First-principles data

Compound; Space group; Case; Method; Remark; Result; observed
SrCaSn2O6; P4/mmm; on the lattice of SrCaTi2O6; r²SCAN; -; calculated minimum direct band gap 4.269 eV; -
TaNb7N8; Fmm2; -1% uniaxial strain along [001]; PET-MAD-S 1.6 (machine-learned potential); -; "strain-induced change in total energy 1.443 meV/atom; uniaxial stress (tension positive) -4.401 GPa"; -
Ru5Pt; P-6m2; +1.5% biaxial strain in the (0001) plane; GGA-PBE; -; average volume per atom 14.4 Å³/atom; -
CsSnBr2I; Amm2; -1% uniaxial strain along [001]; GGA-PBEsol; -; average volume per atom 40.8 Å³/atom; -
cadmium bromide; -; freestanding sheet; RPBE; -; mean in-plane stiffness (2D Young's modulus) 18.58 N/m; -
In4O4SSe; Pmmm; +2% biaxial strain in the (001) plane, other dimensions held; GGA-PBEsol; -; "mean nearest-neighbour distance 2.295 angstrom; distance from indium to the closest atom in its first coordination shell 2.195 angstrom; distance from In to its farthest first-shell neighbor 2.241 angstrom"; -
HfW2TiO8; P2/m; +1.2% biaxial strain in the (001) plane; GGA-PBE; -; DOS within ~0.4 eV of E_F 0.563 states/eV per atom; -
high-temperature hexagonal cesium copper trichloride; -; -; GGA-PBE; -; "DOS within ~0.2 eV of E_F 0.815 states/eV per atom; spin polarization near the Fermi level -98.53 %; largest on-site spin moment 0.531 μ_B"; CsCuCl3 (P6122): ordered moment = 0.58 μB (for Cu, at 4.2 K, by neutron diffraction, on a single crystal)
HgMg3S2Se2; P3m1; -2% biaxial strain in the (11-20) plane; HSE06@PBE; -; calculated minimum direct band gap 2.064 eV; -
Sr3SO6; Cmcm; at 2 GPa; rSCAN; doubtful; directionally averaged hole effective mass (harmonic mean) 1.524 m0; -
Fe4Co3Ni; Pmm2; +1% biaxial strain in the (010) plane; SevenNet-l3i5 (machine-learned potential); -; average volume per atom 11.3 Å³/atom; -
osmium; P63/mmc; -; r²SCAN; -; "DOS within ~0.2 eV of E_F 0.578 states/eV per atom; ⟨v_F⟩ 8.158 10⁵ m/s; melting temperature 3084 K"; melting point = 3310 K
RbNb4O5F; P4/mmm; -; SevenNet-l3i5 (machine-learned potential); -; bulk modulus B 141 GPa; -
CdHgZnS3; P3m1; -3.6% biaxial strain in the (0001) plane, other dimensions held; GGA-PBEsol; -; "mean nearest-neighbour distance 2.368 angstrom; distance from cadmium to the closest atom in its first coordination shell 2.453 angstrom; distance from Cd to its farthest first-shell neighbor 2.462 angstrom"; -
tetragonal hafnia; -; -; GW (G0W0 from LDA); -; calculated VBM–CBM gap 6.50 eV; HfO2 (phase not stated): band gap = 5.9 eV
Pb2SnSe3; P-3m1; -; GGA-PBE; -; bulk modulus B 47 GPa; -
1T-titanium ditelluride; P-3m1; +2% biaxial strain in the (0001) plane; PBE+D3(BJ); -; average volume per atom 25.9 Å³/atom; unstrained TiTe2 (P-3m1): volume = 26.76 Å³/atom (diffraction)
Sr2PbNbO6; Fm-3m; -; SevenNet-l3i5 (machine-learned potential); -; average volume per atom 15.8 Å³/atom; -
antifluorite Mg2Sn; Fm-3m; -; r²SCAN; -; formation energy per atom -0.26 eV per atom; formation enthalpy = -80.6 kJ/mol
silicon disulfide; P42/nmc; on the lattice of GeS2; PET-MAD-S 1.6+D3(BJ) (machine-learned potential); -; lowest zone-center optical phonon frequency (negative if imaginary) 38.56 cm⁻¹; -
HfZr3O8; P-4m2; -; rSCAN; -; calculated VBM–CBM gap 4.66 eV; -
Li2MnNbO4; Imma; +1.5% biaxial strain in the (010) plane; GGA-PBE; -; "distance from O to its farthest first-shell neighbor 2.296 angstrom; strain perpendicular to the (010) plane -1.012 %"; -
RuCo3NiSi10; Cm; +2% uniaxial strain along [010]; r²SCAN; -; "a 12.59 angstrom; lattice parameter b 3.842 angstrom; unit-cell edge length c 9.324 angstrom; mass density 5.207 g cm⁻³; mean nearest-neighbour distance 2.308 angstrom; distance from ruthenium to the closest atom in its first coordination shell 2.410 angstrom"; -
KCo3F7; C2/c; -; PBE+U; -; formation energy per atom -2.44 eV per atom; -
ScAlN2; P4/mmm; +2% uniaxial strain along [100]; PET-OMat-S (machine-learned potential); -; average volume per atom 10.3 Å³/atom; -
PbSi5C4Ge2; R3; -; r²SCAN; -; directionally averaged hole effective mass (harmonic mean) 0.391 m0; -
CuRhAl; Pmmm; -; GGA-PBEsol; -; formation energy per atom -0.26 eV per atom; -
RuFe2Pt; P4/mmm; -; DFT-LDA; doubtful: it includes the strain energy of another functional's geometry; formation energy per atom 0.01 eV per atom; -
fluorite magnesium fluoride; Fm-3m; -3% uniaxial strain along [110]; GW (G0W0 from PBE); -; calculated minimum direct band gap 10.64 eV; unstrained MgF2 (P42/mnm): band gap = 12.0 eV
GaBN2; P-6m2; -; GGA-PBEsol; doubtful: it includes the strain energy of another functional's geometry; formation energy per atom 0.32 eV per atom; -
In3BP2As2; Cm; -; GGA-PBE; -; calculated VBM–CBM gap 0.00 eV; -
CsBiO3; Pm-3m; on the lattice of RbBiO3; DFT-LDA; doubtful; DOS within ~0.2 eV of E_F 0.523 states/eV per atom; -